Computed values

1. monoclinic MgP$_4$ (P2$_1$/c): r²SCAN+rVV10 mean atomic volume 19.5 A^3/atom; vs measured: volume = 19.46 Å³/atom (diffraction)